Simulation summary

| crystal | symmetry | system | functional | V/N [Å³ per atom] | lab value |
|---|---|---|---|---|---|
| ordered In₀.₇₅Al₀.₂₅Sb | P3m1 | - | r²SCAN+rVV10 | 33.3 | - |
| strontium titanium oxide SrTiO₃ | P6₃/mmc | - | rigid-ion Morse (force field) | 12.6 | SrTiO3 (Pm-3m): volume 11.91 Å³/atom (diffraction) |
| VTaGe₂Si₂ | Cm | - | PET-OMAD-S (machine-learned potential) | 14.3 | - |
| stannite ZnCu₂GeS₄ | I4̄2m | - | PBEsol | 18.2 | - |
| SnGe₇Si₄ | P3m1 | +2% (0001) biaxial strain | LDA | 22.6 | - |
| rhenium molybdenum tungsten selenide ReMoWSe₉ | P3m1 | - | PET-MAD-S 1.6 (machine-learned potential) | 30.8 | - |
| ordered Si₃.₅Ge₀.₅C₃ | Cm | under an applied pressure of 2 GPa | r2SCAN | 11.8 | - |
| cubic ZrN | - | -2.4% strain applied along the [001] axis | SevenNet-l3i5 (machine-learned potential) | 12.1 | unstrained ZrN (Fm-3m): volume 11.99 Å³/atom (diffraction) |
| ZrGeTe | P4/nmm | - | PBE+D3(BJ) | 21.0 | volume 21.42 Å³/atom (diffraction) |
| Pb₃GeSn₂ | P3m1 | under an applied pressure of 6 GPa | PET-OMat-S (machine-learned potential) | 32.9 | - |
| W₃Ge₂Si₄ | Fmm2 | - | PBEsol | 13.9 | - |
| SnSiO4 | P21 | -1% biaxial strain in the (010) plane | PET-MAD-S 1.6 (machine-learned potential) | 14.3 | - |
| indium gallium aluminum phosphide InGaAlP₃ | P3m1 | +2.25% (112̄0) biaxial strain | GFN1-xTB (tight binding) | 23.8 | - |
| ordered Ta₀.₅Nb₀.₅Ru | P4/mmm | +0.75% (001) biaxial strain | PET-OMAD-S (machine-learned potential) | 15.6 | - |
| wurtzite ZnS | P6₃mc | - | PBEsol | 19.2 | volume 19.81 Å³/atom (diffraction) |
| Ta-W compound TaW₃ | Pm3̄n | +2% (110) biaxial strain | EAM (force field) | 17.1 | - |
| C15 NbCr2 | Fd-3m | +2% biaxial strain in the (001) plane | SevenNet-l3i5 (machine-learned potential) | 14.2 | unstrained NbCr2 (Fd-3m): volume 14.13 Å³/atom (diffraction) |
| tantalum fluoride Ta₂F | Fmmm | - | PET-MAD-S 1.6 (machine-learned potential) | 16.0 | - |
| RuNi2Al6 | P-3m1 | - | PBE | 15.9 | - |
| ordered Sc₀.₇₅Al₀.₂₅N | C2/m | - | MACE-MPA-0 (machine-learned potential) | 10.8 | - |
| lead titanium oxide PbTiO₃ | Amm2 | - | PBE | 13.1 | PbTiO3 (P4mm): volume 12.63 Å³/atom (diffraction) |
| Ca-Zr-Co-Ni compound CaZrCo₅Ni₅ | Cmm2 | - | MACE-MPA-0 (machine-learned potential) | 13.5 | - |
| ZnEu₂SiP | Cmc2₁ | - | PBE+U | 25.5 | - |
| WMoSe4 | P-3m1 | -0.5% uniaxial strain along [11-20] | GFN1-xTB (tight binding) | 19.3 | - |
| ScGaZnO4 | R3m | - | SevenNet-l3i5 (machine-learned potential) | 11.7 | - |
| Ti-Ta-Co compound Ti₂TaCo₃ | Cm | - | PBEsol | 13.1 | - |
| ordered Si₀.₅Sn₀.₅ | I4̄m2 | under an applied pressure of 4 GPa | GFN1-xTB (tight binding) | 18.3 | - |
| In4GaAsSb4 | R-3m | at 0.5 GPa | PET-OMat-S (machine-learned potential) | 26.6 | - |
| ordered WS₁.₂Se₀.₈ | Cm | -0.8% (001) biaxial strain | GFN1-xTB (tight binding) | 17.4 | - |
| V-Pt-Pd compound V₆PtPd | Pm3̄ | +1.5% (001) biaxial strain | MACE-MPA-0 (machine-learned potential) | 14.1 | - |
| LiPTeO₆ | Imma | - | PBEsol | 11.6 | - |
| RuCo | Cm | -1.5% uniaxial strain along [001] | PET-OMat-S (machine-learned potential) | 12.2 | - |